Calculations on Hf2TiRu (P4/mmm, tetragonal) (-1.5% biaxial strain parallel to (001)) with DFT (r2SCAN) yield a volume of 18.0 Å³ per atom. With MACE-MPA-0 (machine-learned potential), we obtain for Ca2PdAu3Cd2 (P3m1, trigonal) a volume of 22.4 Å³ per atom. Calculations on C32H16O6 (P21/c) (at 1 GPa) with HSE06+D3(BJ) yield a volume of 9.5 Å³ per atom. In experiments on C32H16O6 (P21/c) at ambient pressure, the volume is 10.56 Å³/atom (diffraction). With vdW-DF3-opt1, we obtain for C8H24Al2N2 (P2_1/c, monoclinic) a volume of 8.5 Å³ per atom. When C8H24Al2N2 (P21/c) is measured, the volume is 9.71 Å³/atom (293 K, diffraction). Calculations on CrMnCu6 (P4/mmm, tetragonal) with PET-OMat-S (machine-learned potential) (remark: not the ground state) yield a volume of 12.6 Å³ per atom. With DFT-PBEsol, we obtain for MnPt6In (P4/mmm, tetragonal) a volume of 15.2 Å³ per atom. With PET-MAD-S 1.6 (machine-learned potential), we obtain for RhIn2 (Fm-3m, cubic) a volume of 21.1 Å³ per atom. Calculations on TiCoNi (I4mm, tetragonal) (at a pressure of 7.5 GPa) with EAM (force field) yield a volume of 12.4 Å³ per atom. Calculations on Al3SbAs2 (P-3m1, trigonal) (P-3m1 ordering, 17% unlike pairs) with DFT-PBEsol yield a volume of 19.8 Å³ per atom. With DFT (r2SCAN), we obtain for Ta4TiC5 (R-3m) a volume of 10.9 Å³ per atom. Calculations on Zr3SnSe6Te2 (P1, triclinic) (at a pressure of 3 GPa) with r2SCAN+D3(BJ) yield a volume of 25.8 Å³ per atom. Calculations on Pd2CuSn (P4/mmm, tetragonal) with r2SCAN+rVV10 yield a volume of 15.2 Å³ per atom. Calculations on Pb2ZrTiO6 (P4/mmm) with DFT-PBEsol yield a volume of 13.2 Å³ per atom. Calculations on InSb (R-3m) with PET-MAD-S 1.6 (machine-learned potential) yield a volume of 28.1 Å³ per atom. In experiments on InSb (F-43m), the volume is 34.12 Å³/atom (diffraction). Calculations on ordered Ta0.2Nb0.8W (P4/mmm, tetragonal) with hybrid DFT (HSE06) yield a volume of 16.7 Å³ per atom. With rVV10, we obtain for C9H5N (P-1, triclinic) (at a pressure of 1 GPa) a volume of 10.1 Å³ per atom. Experiment gives C9H5N (P-1) at ambient pressure a volume of 11.28 Å³/atom (120 K, diffraction). Calculations on SrHfGe2O6 (F-43m, cubic) with DFT (r2SCAN) yield a volume of 12.1 Å³ per atom. Calculations on Sc5Sb4S (Immm) with DFT-PBEsol yield a volume of 23.0 Å³ per atom. With PET-OMAD-S (machine-learned potential), we obtain for ZrPt2In (Fm-3m, cubic) a volume of 17.7 Å³ per atom. Calculations on Li2PbPH (Cmcm) with SevenNet-0 (machine-learned potential) (remark: doubtful: it relaxed to a cell whose proportions differ from the given one's by over 8%) yield a volume of 16.2 Å³ per atom. Calculations on Ru6CuRhAl16 (C2/m) (+3% biaxial strain in the (001) plane) with DFT (r2SCAN) yield a volume of 14.2 Å³ per atom. With DFT-PBEsol, we obtain for Hf2ScN (R3m) a volume of 17.2 Å³ per atom. Calculations on RbHgBr3 (Pm-3m, cubic) with PET-OMAD-S (machine-learned potential) yield a volume of 33.4 Å³ per atom. Calculations on ramsdellite TiO2 (Pnma) (+2% biaxial strain in the (100) plane) with DFT (r2SCAN) yield a volume of 11.6 Å³ per atom. In the lab, unstrained TiO2 (Pnma) shows a volume of 11.43 Å³/atom (diffraction).